Calculated properties

HSE06 gives LaNiSb [P63/mmc] (remark: doubtful: it includes the strain energy of another functional's geometry) a formation energy of -1.05 eV/atom.
LDA gives CuGaTeS [Cc] a directionally averaged hole effective mass (harmonic mean) of 0.209 m₀, a G<sub>Hill</sub> of 33.86 GPa, an E<sub>Hill</sub> of 88.22 GPa, a max. Γ phonon freq. (computed cell) of 334.2 cm^-1, a Poisson's ratio (Hill) of 0.303 and a longitudinal wave velocity of the polycrystalline aggregate of 4.628 km/s.
r²SCAN+rVV10 gives Ba<sub>2</sub>AsTaO<sub>6</sub> [Fm-3m] a directionally averaged hole effective mass (harmonic mean) of 0.322 m₀.
PBEsol gives LiInF<sub>4</sub> [Cmmm] (remark: without LO-TO splitting) a highest phonon wavenumber at q = 0 (without LO–TO splitting) of 503 cm^-1.
PBEsol predicts that ZnHgSe2 [Cm] (-1% uniaxial strain along [001]) has a strain energy per atom of 0.424 meV per atom and a uniaxial stress σ (positive in tension) of -0.530 GPa.
PBEsol+DMFT predicts that YRhAuAg [Pmmm] has a max. long-lived d moment (PM state) of 0.021 μB, a highest instantaneous on-site magnetic moment of the d electrons of 1.139 μB and a ratio of the quasiparticle effective mass to the band mass of 1.021.
MACE-MPA-0 (machine-learned potential) gives Pb<sub>2</sub>SnZnTe<sub>4</sub> [Pm] a G<sub>Hill</sub> of 4.97 GPa, an E<sub>Hill</sub> of 13.35 GPa, a Poisson's ratio (Hill) of 0.344, a longitudinal wave velocity of the polycrystalline aggregate of 1.893 km/s, a polycrystalline transverse sound velocity of 0.923 km/s and a Debye temperature Θ<sub>D</sub> from the average sound velocity of 90.66 K.
PBEsol gives GaAlNAs [P222<sub>1</sub>] (remark: without LO-TO splitting) a highest phonon wavenumber at q = 0 (without LO–TO splitting) of 537 cm^-1.
r²SCAN+D4 predicts that Mg<sub>4</sub>Zn<sub>2</sub>S<sub>4</sub>TeSe [Cm] has a mean clamped-ion dielectric constant of 4.665 and a directionally averaged long-wavelength refractive index of 2.160.
rev-vdW-DF2 predicts that Hf<sub>5</sub>C [R-3m] has a V/N of 19.5 Å³/atom.
LDA gives Na<sub>2</sub>AsH [I4mm] a directionally averaged hole effective mass (harmonic mean) of 0.311 m₀.
PET-OMat-S (machine-learned potential) predicts that La2SnSe [R-3m] has an elastic modulus C<sub>44</sub> of 41.12 GPa, a Poisson's ratio (Hill) of 0.317, a longitudinal wave velocity of the polycrystalline aggregate of 3.640 km/s, a polycrystalline transverse sound velocity of 1.883 km/s and a Debye temperature Θ<sub>D</sub> from the average sound velocity of 197.2 K.
PBEsol gives Cd<sub>2</sub>Zn<sub>3</sub>Se<sub>4</sub>Te [R3m] (cell parameters taken from Mg<sub>2</sub>Zn<sub>3</sub>Se<sub>4</sub>Te) (remark: without LO-TO splitting) a highest phonon wavenumber at q = 0 (without LO–TO splitting) of 235 cm^-1.
PBEsol+DMFT predicts that Nb<sub>6</sub>C<sub>2</sub>ON<sub>3</sub> [Cm] (-1.2% equibiaxial strain in (001)) has a max. long-lived d moment (PM state) of 0.057 μB, a highest instantaneous on-site magnetic moment of the d electrons of 1.635 μB and a ratio of the quasiparticle effective mass to the band mass of 1.067.
PET-OMat-S (machine-learned potential) predicts that Mg<sub>3</sub>Rh<sub>4</sub>Al [P4/mmm] (remark: without LO-TO splitting) has a highest phonon wavenumber at q = 0 (without LO–TO splitting) of 334 cm^-1.
HSE06 predicts that SbNO [P3<sub>2</sub>] has a calculated smallest direct gap of 2.509 eV.
As measured, LaOBr (P4/nmm) has an optical gap of 5.35 eV (powder, diffuse reflectance edge). DSH gives LaOBr [P4/nmm] a calculated E<sub>gap</sub> of 6.35 eV.
HSE06 predicts that NaKPdC<sub>2</sub> [P3m1] has a lowest ω<sub>opt</sub>(Γ) (< 0 if imaginary) of 63.24 cm^-1.
LDA predicts that CsNa<sub>2</sub>InCl<sub>6</sub> [R3] has a formation energy of -1.74 eV/atom.
SevenNet-l3i5 (machine-learned potential) gives TaV<sub>2</sub>MoO<sub>6</sub> [R3] a bulk modulus B<sub>0</sub> of 142 GPa.
LAK gives WTiSi<sub>3</sub>C<sub>5</sub> [P3m1] a density of states N(E) averaged over approximately E<sub>F</sub> ± 0.2 eV of 0.308 states/eV per atom.
HISS gives RePt2 [Cmcm] a calculated E<sub>gap</sub> of 0.00 eV.
r2SCAN gives W<sub>4</sub>Se<sub>5</sub>Te<sub>3</sub> [P3m1] (uniaxially strained by +3% along [1-100], zero transverse strain) a calculated smallest direct gap of 0.373 eV.
rev-vdW-DF2 predicts that Nb<sub>2</sub>SnSe<sub>6</sub> [P-3m1] (remark: without LO-TO splitting) has a highest phonon wavenumber at q = 0 (without LO–TO splitting) of 278 cm^-1.